MACE-MPA-0+D3(BJ) (machine-learned potential) predicts that monoclinic BiSb$_{3}$SeTe$_{5}$ (space group Cm, No. 8) ((100) plane strained biaxially by +2.4%) has a V/N of 32 Å³/atom. RPBE gives WS3 (space group P6/mmm) a density of states N(E) averaged over approximately E$_{F}$ ± 0.4 eV of 0.510 states/eV per atom. r2SCAN meta-GGA gives cubic SrCo$_{3}$Ir$_{4}$O$_{12}$ (space group Im$\bar{3}$, No. 204) a total magnetic moment per atom of 0.2 μB per atom. MACE-MPA-0 (machine-learned potential) gives tetragonal HfSnO$_{4}$ (space group I4$_{1}$/a, No. 88) a V/N of 12 Å³/atom. DFT (PBE) gives CoNiB2 (space group Pmn21) (-0.5% uniaxial strain along [100]) a density of states N(E) averaged over approximately E$_{F}$ ± 0.2 eV of 0.461 states/eV per atom, a strain-induced change in total energy of 0.159 meV/atom and a longitudinal stress in uniaxial tension (+) or compression (−) of -1.482 GPa. DFT (PBEsol) gives orthorhombic TiTaC (space group Imma, No. 74) a density of states N(E) averaged over approximately E$_{F}$ ± 0.4 eV of 0.632 states/eV per atom. DFT (PBE) predicts that Sn2GeSi (space group Pm) has an a-axis lattice constant of 7.503 Å, a length of lattice vector b of 4.319 Å, a lattice constant c of 14.19 Å, a mass density of 4.887 g/cm³, an average nearest-neighbor distance of 2.563 Å and a lattice parameter β (conventional cell) of 90.18 °. PBE+D3(BJ) gives trigonal GeSSe (space group P3m1, No. 156) a ΔH$_{f}$ of -0.2 eV/atom. DFT (PBE) predicts that orthorhombic HfTiV$_{2}$O$_{8}$ (space group Cmm2, No. 35) (uniaxially strained by -1.2% along [100]) has a density of states N(E) averaged over approximately E$_{F}$ ± 0.4 eV of 0.349 states/eV per atom, a max. atomic spin moment m$_{s}$ of 1.232 μ_B, a strain-induced change in total energy of 1.628 meV/atom and a longitudinal stress in uniaxial tension (+) or compression (−) of -3.795 GPa. optB88-vdW predicts that orthorhombic NaLiAl$_{2}$Se$_{4}$ (space group C222$_{1}$, No. 20) has a hole effective mass (harmonic mean over directions) of 0.881 m_e. r2SCAN+rVV10 predicts that rhombohedral double perovskite Ba$_{2}$BiTaO$_{6}$ (remark: without LO-TO splitting) has a maximum zone-center phonon frequency (no LO-TO splitting) of 784 cm⁻¹. vdW-DF2 gives Mo₃ReS₄Se₄ (space group P3m1, trigonal) a density of states N(E) averaged over approximately E$_{F}$ ± 0.4 eV of 0.239 states/eV per atom, a spin polarization near the Fermi level of 13.61 % and a max. atomic spin moment m$_{s}$ of 0.340 μ_B. PET-MAD-S 1.6 (machine-learned potential) predicts that InGaSbAs (space group R3m) (remark: without LO-TO splitting) has a maximum zone-center phonon frequency (no LO-TO splitting) of 223 cm⁻¹. DFT (PBE) gives orthorhombic CoPt$_{2}$Ni (space group Pmmm, No. 47) a density of states N(E) averaged over approximately E$_{F}$ ± 0.2 eV of 1.175 states/eV per atom, a Fermi-surface average of v$_{F}$ of 3.017 10⁵ m/s, a spin polarization near the Fermi level of -57.36 %, a max. atomic spin moment m$_{s}$ of 1.949 μ_B, an isotropically averaged Drude plasma energy of 6.213 eV and a direction-averaged ρλ of 6.441 10⁻¹⁶ Ω m². DFT (PBEsol) predicts that HfZr2TiO8 (space group P2) has a conduction-band effective mass of 0.82 m_e. SCAN predicts that tetragonal TiCoAgAl (space group P4mm, No. 99) has a V/N of 14 Å³/atom. MACE-MPA-0+D3(BJ) (machine-learned potential) predicts that monoclinic Y$_{2}$ScInN$_{4}$ (space group P2/m, No. 10) ((010) biaxial strain, ε$_{∥}$ = -1.5%, ε$_{⊥}$ = 0) (remark: without LO-TO splitting) has a maximum zone-center phonon frequency (no LO-TO splitting) of 594 cm⁻¹. GFN1-xTB (tight binding) gives monoclinic Ga$_{4}$Al$_{2}$P$_{3}$As$_{3}$ (space group Cm, No. 8) (uniaxially strained by +2% along [010]) a V/N of 23 Å³/atom. r2SCAN meta-GGA gives monoclinic In$_{3}$GaN$_{3}$As (space group Pm, No. 6) (uniaxially strained by -3.6% along [100]) a density of states N(E) averaged over approximately E$_{F}$ ± 0.2 eV of 0.089 states/eV per atom, a strain-induced change in total energy of 12.71 meV/atom and a longitudinal stress in uniaxial tension (+) or compression (−) of -6.372 GPa. Experiment gives unstrained CaF2 (Fm-3m) a static permittivity of 6.92 (single crystal, at about 100 Hz). r2SCAN meta-GGA predicts that fluorite calcium fluoride ((111) plane strained biaxially by +0.5%) has a total (electronic + ionic) dielectric constant of 7. Experiment gives unstrained ZrS3 (monoclinic ZrS3 type, P21/m) a highest zone-centre phonon of 527 cm⁻¹ (Raman spectroscopy). r2SCAN+D3(BJ) gives ZrS3 (space group P21/m) (+2% biaxial strain in the (001) plane, other dimensions held) (remark: without LO-TO splitting) a maximum zone-center phonon frequency (no LO-TO splitting) of 542 cm⁻¹. HSE06+D3(BJ)-ATM predicts that orthorhombic Ba$_{3}$ZrTi$_{2}$O$_{9}$ (space group Amm2, No. 38) ((001) biaxial strain, ε$_{∥}$ = +2%, ε$_{⊥}$ = 0) has a calculated smallest direct gap of 3.925 eV. DFT (PBE) predicts that orthorhombic HfCr$_{6}$Ga$_{6}$ (space group Immm, No. 71) has an a-axis lattice constant of 5.019 Å, a length of lattice vector b of 8.600 Å and a lattice constant c of 8.617 Å. As measured, unstrained CsBr (Pm-3m) has a band gap of 7.3 eV. GW (G0W0 from PBE) gives cubic cesium bromide (CsBr) (space group Fm$\bar{3}$m, No. 225) (with the lattice vectors of CsI) a calculated smallest direct gap of 6.680 eV.